Simulation summary

With DFT-r2SCAN, we obtain for kesterite-type CZTS (-1.2% biaxial strain in the (001) plane) an average volume per atom of 19.6 A^3/atom. Experimentally, unstrained Cu2ZnSnS4 (I-4) has a volume of 20.02 Å³/atom (293 K, diffraction).
Calculations on AlB5P5As (Pm) (-1% uniaxial strain along [010]) with PET-OMat-S (machine-learned potential) yield an average volume per atom of 13.4 A^3/atom.
With DFT-PBEsol, we obtain for Mg2ScAg3 (P4/mmm) an average volume per atom of 18.3 A^3/atom.
Calculations on SnSi3 (P-6m2) with DFT (LDA) yield an average volume per atom of 22.5 A^3/atom.
With vdW-DF3-opt1, we obtain for O3-LiMoO2 an average volume per atom of 8.9 A^3/atom.
With r2SCAN+rVV10, we obtain for Mg3SSe2 (Immm) (+2% biaxial strain in the (001) plane) an average volume per atom of 19.8 A^3/atom.
With DFT-r2SCAN, we obtain for SnGe2Pb5 (R3m) an average volume per atom of 36.1 A^3/atom.
With MACE-MPA-0 (machine-learned potential), we obtain for GeSiC2 (P-4m2) (+2% biaxial strain in the (001) plane) an average volume per atom of 11.7 A^3/atom.
Calculations on Ti3VC2Ge2 (P3m1) with DFT-r2SCAN yield an average volume per atom of 12.9 A^3/atom.
Calculations on Fe4Ni5 (I4/mmm) with MACE-MPA-0 (machine-learned potential) yield an average volume per atom of 11.4 A^3/atom.
With HSE12s, we obtain for Ge3C (P-3m1) an average volume per atom of 17.0 A^3/atom.
With PET-OMAD-S (machine-learned potential), we obtain for W2PtPd3 (Pmm2) an average volume per atom of 14.7 A^3/atom.
Calculations on N2S3O2 (C2/c) (at 8 GPa) with r2SCAN+D3(BJ)-ATM yield an average volume per atom of 13.0 A^3/atom.
With DFT-PBEsol, we obtain for LaCu2BiO2Se2 (P4mm) (+1% biaxial strain in the (100) plane) an average volume per atom of 17.4 A^3/atom.
With DFT (LDA), we obtain for Ag2ZnGeTe4 (I-42m) an average volume per atom of 28.9 A^3/atom.
Calculations on Li2BeS2 (Ibam) with DFT-PBEsol yield an average volume per atom of 14.4 A^3/atom.
Calculations on RbNa2CuO2 (I4/mmm) with DFT-PBEsol yield an average volume per atom of 16.8 A^3/atom.
With PET-OMat-S (machine-learned potential), we obtain for CaF2-type cobalt disilicide an average volume per atom of 12.8 A^3/atom. When it is measured, the volume is 12.87 Å³/atom (diffraction).
Calculations on Hf2CuSn (P4/mmm) with DFT-HSE06 yield an average volume per atom of 19.3 A^3/atom.
With PET-OMat-S (machine-learned potential), we obtain for fluorite calcium fluoride (+1% biaxial strain in the (110) plane) an average volume per atom of 14.2 A^3/atom. As measured, unstrained CaF2 (Fm-3m) has a volume of 13.59 Å³/atom (298 K, diffraction).
With DFT-PBEsol, we obtain for CaSc2ZrO6 (R3) an average volume per atom of 12.3 A^3/atom.
Calculations on NbW2MoC4 (Cmm2) with r2SCAN+SOC yield an average volume per atom of 10.7 A^3/atom.
With DFT-HSE06, we obtain for HfZrTi2Ni4Ge4 (Pm) an average volume per atom of 15.6 A^3/atom.
Calculations on Ti2InN (C2/m) with SevenNet-0 (machine-learned potential) yield an average volume per atom of 14.6 A^3/atom.